First-principles data

crystal & space group & case & experimental value & theory & calculated minimum direct band gap [eV] \\
\hline
trigonal ordered Al$_{0.5}$Ga$_{0.5}$N & No. 156 & uniaxial [1$\bar{1}$00] strain of -1% & - & PBE0@PBE & 4.624 \\
wurtzite GaP & No. 186 & - & GaP (P63mc): band gap 2.19 eV (nanostructure, film, 10 K, photoluminescence excitation) & mBJ & 2.298 \\
trigonal InAl$_5$N$_6$ & No. 157 & - & - & HSE06@PBE & 4.175 \\
rhombohedral NaLiNb$_2$O$_6$ & No. 146 & uniaxial [0001] strain of -0.8% & - & HSE06@PBE & 5.246 \\
Ge2ZrHfO6 & P4/mmm & - & - & PBE & 1.402 \\
Al3AsSb2 & Imm2 & - & - & HSE06 & 1.844 \\
rhombohedral BiScO$_3$ & No. 161 & - & - & HSEsol & 4.215 \\
CuPt-ordered InGaP2 & R3m & +1.5% biaxial strain in the (0001) plane & unstrained Ga0.5In0.5P (CuPt-ordered, R3m): band gap 1.85 eV (298 K, ordered alloy, smallest gap observed) & HSE06@PBE & 1.088 \\